powellite (CaMoO4) / rVV10 (remark: doubtful) / hole conductivity effective mass (directional harmonic mean): 2.159 m₀
stillwellite-type PbBPO5, at 1.5 GPa / hybrid DFT (HSE06) / a: 6.903 angstrom / unit-cell edge length c: 6.859 angstrom / ρ_calc: 5.790 g/cm³ / mean nearest-neighbor separation: 1.612 angstrom / shortest O–neighbor distance in the first coordination shell: 1.437 angstrom / distance from O to its farthest first-shell neighbor: 1.575 angstrom; vs measured: PbBPO5 (P3121) at ambient pressure: a = 6.851, c = 6.821 Å (diffraction)
cubic Cs2TaBr6 in No. 225 / hybrid DFT (HSE06) / density of states within about 0.2 eV of the Fermi energy: 1.122 states/eV per atom / elastic stiffness constant C44: 6.99 GPa
tetragonal Hf2RhAu3 in No. 99 / OFR2 / 589 nm reflectivity: 44.92 % / real part of the complex refractive index at 589 nm: 4.104 / k at 589 nm: 1.937 / real part of the complex refractive index at 193 nm: 1.526 / k at 193 nm: 2.513
monoclinic Co2Pt in No. 8 / DFT (LDA) / volume: 11.9 Å3/atom
chalcopyrite AgAlSe2 / hybrid DFT (HSE06) / volume: 24.7 Å3/atom; vs measured: volume 23.83 Å³/atom (diffraction)
L12 Fe3Ga in No. 221, -2.25% strain applied along the [111] axis / r2SCAN+rVV10 / volume: 11.8 Å3/atom; vs measured: unstrained Fe3Ga (Pm-3m): volume 12.45 Å³/atom (diffraction)
triclinic KNa2Au3AsP in No. 1 / PET-OMat-S (machine-learned potential) / aggregate shear-wave velocity VS: 1.135 km s⁻¹ / θD from elastic constants: 130.9 K
AgCuAu3Sn3 in P3m1 / vdW-DF2 (remark: doubtful: it includes the strain energy of another functional's geometry) / formation enthalpy: 0.19 eV atom⁻¹
tetragonal VW4C3 in No. 140 / DFT (PBEsol) / volume: 11.2 Å3/atom
monoclinic LiFeBr2I2 in No. 5, -0.75% (001) biaxial strain / DFT (r2SCAN) (remark: doubtful) / hole conductivity effective mass (directional harmonic mean): 1.840 m₀
monoclinic KMn3O6 in No. 12 / LDA+U / magnetic moment: 1.00 μB per atom
hexagonal Hf4GaGeB2 in No. 187 / OFR2 / volume: 16.9 Å3/atom
orthorhombic Ni6Cu5Al in No. 71, +2% axial strain along [010] at fixed cross-section / EAM (force field) / strain energy: 2.030 meV/atom / uniaxial stress (tension positive): 2.623 GPa
orthorhombic PdCo2PtGe2 in No. 38, at 3 GPa / DFT (r2SCAN) / density of states within about 0.4 eV of the Fermi energy: 0.432 states/eV per atom / max. atomic spin moment ms: 1.712 Bohr magnetons
cubic KYHfTiO6 in No. 216 / DFT (r2SCAN) / ρ_calc: 5.968 g/cm³ / mean nearest-neighbor separation: 2.119 angstrom / a: 7.943 angstrom / avg. NN distance at the Y site (12 neighbors): 2.809 angstrom
orthorhombic NaNCO in No. 63, at 8 GPa / GLLB-SC / me*: 1.45 m₀
tetragonal MnBiNO in No. 129, at 12 GPa / DFT (PBEsol) / magnetic moment: 0.14 μB per atom
monoclinic BaBi2 in No. 12 / DFT (r2SCAN) / volume: 40.1 Å3/atom
cubic BaSrHf2O6 in No. 225 / HSE06+BSE / refractive index at λ = 589 nm from the Bethe–Salpeter equation: 2.154
trigonal TiNbNi2Zn2 in No. 164 / HLE17 / density of states within about 0.2 eV of the Fermi energy: 0.660 states/eV per atom
monoclinic HfTi2PdNi3P4 in No. 6, at 4 GPa / DFT (PBEsol) / calculated E_gap: 0.00 eV
trigonal TiMoReS6 in No. 156, keeping the TiMoReSe6 lattice / rVV10 (remark: doubtful) / density of states within about 0.2 eV of the Fermi energy: 0.496 states/eV per atom / spin polarization ratio near the Fermi energy: 15.90 % / max. atomic spin moment ms: 0.087 Bohr magnetons
orthorhombic RbCuCaS2 in No. 67 / DFT (PBEsol) (remark: doubtful) / me*: 0.83 m₀
BaZn2P2 in P-3m1 / PET-OMAD-S (machine-learned potential) / formation enthalpy: -0.66 eV atom⁻¹
V4Mo in R-3m / optPBE-vdW / calculated E_gap: 0.00 eV
orthorhombic CuZn4O5 in No. 71 / DFT (PBEsol) / magnetic moment: 0.10 μB per atom
ZrTi2Pd5 in P4/mmm / PET-OMAD-S (machine-learned potential) / energy relative to the Imm2 ordering: -8.864 meV/atom
LaB6 in Pm-3m, on the lattice of CaB6 / DFT (r2SCAN) / bulk modulus K: 188 GPa; vs measured: unstrained LaB6 (CaB6 type, Pm-3m): bulk modulus 173 GPa
monoclinic La2NiPtO6 in No. 12, up-up-down spin configuration / HLE16 / magnetic moment: 0.07 μB per atom
monoclinic MoRu6 in No. 12, -0.8% (001) biaxial strain / GFN1-xTB (tight binding) / strain energy: 1.824 meV/atom / direction-averaged in-plane stress σip (positive for tension): -2.309 GPa
trigonal Ba2PbScTi2O9 in No. 164 / hybrid DFT (HSE06) (remark: without LO-TO splitting) / ω_max(Γ): 736 cm⁻¹